Simulation summary

At the PET-OMat-S (machine-learned potential) level, AgCu2PTe4 (space group P1) shows a volume of 27.5 Å³ per atom. According to HSE06+D3, Hf4SnS7Se3 (space group P3m1) (+2.4% uniaxial strain along [11-20]) has a volume of 24.1 Å³ per atom. At the PET-OMAD-S+D3(BJ) (machine-learned potential) level, GeH₃Cl (monochlorogermane) (space group Cmc2₁, no. 36) shows a volume of 13.9 Å³ per atom. At the PET-OMat-S (machine-learned potential) level, CuBeSe₂ (space group I4̄2d, no. 122) (+1% uniaxial strain along [110]) shows a volume of 19.0 Å³ per atom. According to GGA-PBEsol, Si₇Ge₂Sn₅ (space group R3m, no. 160) (at 3 GPa) has a volume of 24.2 Å³ per atom. According to r2SCAN+rVV10, Ge2H2Cl4 (space group P21/c) has a volume of 22.9 Å³ per atom. According to HSE, Au₄Ag₂Cd₃ (space group C2/m, no. 12) (-0.8% biaxial strain in the (010) plane) has a volume of 18.6 Å³ per atom. At the GGA-PBEsol level, Ba₃WO₆ (tribarium tungstate) (space group Fm3̄m, no. 225) shows a volume of 17.0 Å³ per atom. At the SevenNet-l3i5 (machine-learned potential) level, FeCoB2 (space group Pmc21) shows a volume of 7.9 Å³ per atom. At the r²SCAN level, NaHSe (space group Cc) (remark: doubtful: it relaxed to a cell whose proportions differ from the given one's by over 8%) shows a volume of 24.8 Å³ per atom. At the r²SCAN level, NiCuAl2 (space group Imm2) (+1% biaxial strain in the (001) plane) shows a volume of 12.8 Å³ per atom. According to rigid-ion Morse (force field), SiO₂ (silicon(IV) oxide) (space group P6₃22, no. 182) (remark: doubtful) has a volume of 17.0 Å³ per atom. Experimentally, SiO2 (P3121) has a volume of 12.62 Å³/atom (diffraction). At the HSE level, Ca₂Si₃O₈ (space group C2/m, no. 12) shows a volume of 10.4 Å³ per atom. At the r²SCAN level, CaCrH6 (space group R-3) shows a volume of 8.5 Å³ per atom. According to r²SCAN, TaPd (space group P4/nmm, no. 129) (-2% uniaxial strain along [100]) has a volume of 16.4 Å³ per atom. According to HSE, Ta₇Fe (space group Im3̄m, no. 229) has a volume of 17.1 Å³ per atom. According to r²SCAN, Cs₂Ca₂PAs (space group P4mm, no. 99) has a volume of 36.1 Å³ per atom. At the MACE-MPA-0 (machine-learned potential) level, YMn2Co2 (space group I4/mmm) (+1% biaxial strain in the (110) plane) shows a volume of 15.8 Å³ per atom. At the HSE06+D3(BJ) level, C₂₆H₁₂Br₄GaS₁₄ (space group P2₁/m, no. 11) shows a volume of 15.6 Å³ per atom. Measurements on it find a volume of 16.26 Å³/atom (298 K, diffraction). According to r²SCAN, ordered Hf₀.₅Ti₀.₅Cr₂ (space group Pmma, no. 51) (-1.5% uniaxial strain along [100]) has a volume of 13.9 Å³ per atom. At the GGA-PBEsol level, ordered Sn₀.₂₅Ge₀.₇₅O₂ (space group C2/m, no. 12) shows a volume of 10.1 Å³ per atom. At the DFT-LDA level, PbHgZn₂Te₄ (space group P3m1, no. 156) shows a volume of 32.0 Å³ per atom. According to MS-B86bl, Hf₂ZrTaW₄Si₄ (space group Amm2, no. 38) has a volume of 15.8 Å³ per atom. At the r²SCAN level, MgCdZn₃Se₅ (space group Imm2, no. 44) shows a volume of 24.6 Å³ per atom. According to GGA-PBEsol, RuPd₃Ir₂Si₃ (space group Cm, no. 8) has a volume of 13.9 Å³ per atom. At the r²SCAN level, ScLaAl2O6 (space group P-3m1) shows a volume of 11.8 Å³ per atom. At the GGA-PBEsol level, ScIn₃C₃ (space group P6₃/mmc, no. 194) shows a volume of 15.2 Å³ per atom. According to r²SCAN, ZnWO4 (space group P2/c) (at 20 GPa) has a volume of 10.0 Å³ per atom. Experimentally, ZnWO4 (P2/c) at ambient pressure has a volume of 11.03 Å³/atom (diffraction). According to rev-vdW-DF2, Fe₃Co (space group P2/m, no. 10) has a volume of 11.2 Å³ per atom. At the r²SCAN level, ordered Ta₁.₅Nb₁.₅W (space group Imm2, no. 44) shows a volume of 17.4 Å³ per atom. At the PET-MAD-S 1.6 (machine-learned potential) level, Fr₈Pd₄SbAs₃ (space group Imm2, no. 44) shows a volume of 37.4 Å³ per atom. According to HSE, Ag₁₂In₃Sn (space group P4/mmm, no. 123) has a volume of 18.8 Å³ per atom.